Simulation summary

Sn3Y10As3 (P-62m), neutral hydrogen in an interstitial position, 32-atom simulation cell; AM05; density of states within about 0.4 eV of the Fermi level 0.718 states/eV per atom
In2Cu4TiMg (P4/mmm), substitutional palladium impurity at the copper site, on 1 of 16 sublattice sites; PBEsol; density of states within about 0.4 eV of the Fermi level 0.355 states/eV per atom
FeRbSe2 (C2/c); HLE16; largest spin moment on one atom 3.436 μB [expt.: ordered moment = 2.66 μB (powder, for Fe, neutron diffraction)]
Rh5AgSe8 (I-4m2), neutral rhodium vacancy defect (6-fold site), 28 atoms per supercell, pure elements as reference; BEEF-vdW (remark: doubtful: it includes the strain energy of another functional's geometry); formation energy 1.6 eV